Simulation summary

cubic zirconium monocarbide
functional: DFT (PBEsol)
a-axis lattice constant: 4.671 Å
density: 6.728 g/cm^3
mean nearest-neighbor separation: 2.336 Å
mean interatomic distance between carbon and its 6 nearest neighbouring atoms: 2.336 Å
experiment: a = 4.683 Å (NaCl type, 296 K), density 6.73 g/cm³ (cubic, 293 K)

L12 VIr₃
functional: DFT (PBEsol)
a-axis lattice constant: 3.796 Å
density: 19.05 g/cm^3
mean nearest-neighbor separation: 2.684 Å
mean interatomic distance between vanadium and its 12 nearest neighbouring atoms: 2.684 Å
experiment: a = 3.812 Å (L1_2)

rhombohedral CdCN₂ (cadmium cyanamide) (space group R3̄m), 5 GPa
functional: DFT (PBEsol)
a-axis lattice constant: 3.451 Å
unit-cell parameter c: 14.51 Å
density: 5.072 g/cm^3
mean nearest-neighbor separation: 1.503 Å
shortest N–neighbor distance in the first coordination shell: 1.231 Å
distance from N to its farthest first-shell neighbor: 1.231 Å
experiment: CdCN2 (R-3m) at ambient pressure: a = 3.532, c = 14.555 Å (diffraction)

tetragonal Nb-Mo compound NbMo₃ (space group P4/mmm)
functional: DFT (PBEsol)
a-axis lattice constant: 4.470 Å
unit-cell parameter c: 3.162 Å
density: 10.01 g/cm^3
mean nearest-neighbor separation: 2.738 Å

cuprite (copper(I) oxide)
functional: DFT (PBEsol)
a-axis lattice constant: 4.232 Å
density: 6.269 g/cm^3
mean nearest-neighbor separation: 1.833 Å
shortest O–neighbor distance in the first coordination shell: 1.833 Å
distance from O to its farthest first-shell neighbor: 1.833 Å
experiment: a = 4.26 Å (cubic), density 6 g/cm³ (293 to 298 K)

trigonal ordered Ge₀.₂₅Si₀.₇₅ (space group P3m1), -1.6% isotropic strain within the (0001) plane
functional: DFT (PBEsol)
a-axis lattice constant: 3.809 Å
unit-cell parameter c: 6.431 Å
density: 3.223 g/cm^3
mean nearest-neighbor separation: 2.351 Å
shortest Si–neighbor distance in the first coordination shell: 2.340 Å
distance from Si to its farthest first-shell neighbor: 2.411 Å

tetragonal B₂NP (space group P4̄m2), +3% uniaxial deformation along [001]
functional: DFT (r2SCAN)
a-axis lattice constant: 2.887 Å
unit-cell parameter c: 4.260 Å
density: 3.116 g/cm^3
mean nearest-neighbor separation: 1.747 Å
shortest P–neighbor distance in the first coordination shell: 1.903 Å
distance from P to its farthest first-shell neighbor: 1.903 Å

trigonal barium magnesium antimonide (BaMg₂Sb₂) (space group P3̄m1), 3 GPa
functional: DFT (PBEsol)
a-axis lattice constant: 4.664 Å
unit-cell parameter c: 7.863 Å
density: 4.814 g/cm^3
mean nearest-neighbor separation: 2.946 Å
shortest Ba–neighbor distance in the first coordination shell: 3.392 Å
distance from Ba to its farthest first-shell neighbor: 3.392 Å
experiment: BaMg2Sb2 (Al2CaSi2 type, P-3m1) at ambient pressure: density 4.47 g/cm³ (X-ray density); BaMg2Sb2 (P-3m1) at ambient pressure: a = 4.77, c = 8.1 Å (diffraction)

trigonal SrGaSiH (space group P3m1), -2% isotropic strain within the (0001) plane
functional: DFT (PBEsol)
a-axis lattice constant: 4.066 Å
unit-cell parameter c: 4.915 Å
density: 4.399 g/cm^3
shortest Sr–neighbor distance in the first coordination shell: 2.389 Å
distance from Sr to its farthest first-shell neighbor: 2.389 Å
lattice strain perpendicular to the (0001) planes: 1.530 %
experiment: unstrained SrGaSiH (P3m1): a = 4.188, c = 5.003 Å (diffraction)

trigonal ordered In₀.₅Al₀.₅P₀.₅As₀.₅ (space group P3m1), +1.2% isotropic strain within the (0001) plane
functional: DFT (PBEsol)
a-axis lattice constant: 4.127 Å
unit-cell parameter c: 6.654 Å
density: 4.190 g/cm^3
mean nearest-neighbor separation: 2.447 Å
shortest As–neighbor distance in the first coordination shell: 2.503 Å
distance from As to its farthest first-shell neighbor: 2.639 Å

tetragonal MgGa₂GeN₄ (space group I4̄)
functional: DFT (PBEsol)
a-axis lattice constant: 4.502 Å
unit-cell parameter c: 9.095 Å
density: 5.267 g/cm^3
mean nearest-neighbor separation: 1.919 Å

Ruddlesden-Popper Ba2SnO4 (space group I4/mmm), at 3 GPa
functional: DFT (PBEsol)
a-axis lattice constant: 4.115 Å
unit-cell parameter c: 13.07 Å
density: 6.864 g/cm^3
mean nearest-neighbor separation: 2.202 Å
shortest Sn–neighbor distance in the first coordination shell: 2.058 Å
distance from Sn to its farthest first-shell neighbor: 2.066 Å
experiment: Ba2SnO4 (I4/mmm): density 6.4 g/cm³ (nanostructure, experimental, nanocrystalline powder, hydrostatic in toluene); Ba2SnO4 (I4/mmm) at ambient pressure: a = 4.13, c = 13.27 Å

trigonal tantalum niobium carbide (TaNbC) (space group P3m1)
functional: DFT (PBEsol)
a-axis lattice constant: 3.103 Å
unit-cell parameter c: 4.937 Å
density: 11.54 g/cm^3
mean nearest-neighbor separation: 2.178 Å

wurtzite BP (space group P63mc), +3% uniaxial strain along [0001]
functional: DFT (PBEsol)
a-axis lattice constant: 3.175 Å
unit-cell parameter c: 5.433 Å
density: 2.926 g/cm^3
mean nearest-neighbor separation: 1.960 Å
shortest B–neighbor distance in the first coordination shell: 1.960 Å
distance from B to its farthest first-shell neighbor: 2.022 Å
experiment: unstrained BP (sphalerite, F-43m): density 2.97 g/cm³ (theoretical (X-ray) density)

fcc copper, 1.5 GPa
functional: DFT (PBEsol)
a-axis lattice constant: 3.558 Å
density: 9.373 g/cm^3
mean nearest-neighbor separation: 2.516 Å
shortest Cu–neighbor distance in the first coordination shell: 2.516 Å
distance from Cu to its farthest first-shell neighbor: 2.516 Å
ΔV/V: -0.884 %
experiment: Cu (cubic, Fm-3m) at ambient pressure: a = 3.61 Å, density 8.92 g/cm³ (293 K)

rock-salt hafnium monocarbide
functional: DFT (PBEsol)
a-axis lattice constant: 4.605 Å
density: 12.96 g/cm^3
mean nearest-neighbor separation: 2.303 Å
mean interatomic distance between carbon and its 6 nearest neighbouring atoms: 2.303 Å
experiment: a = 4.64 Å, density 12.7 g/cm³ (cubic)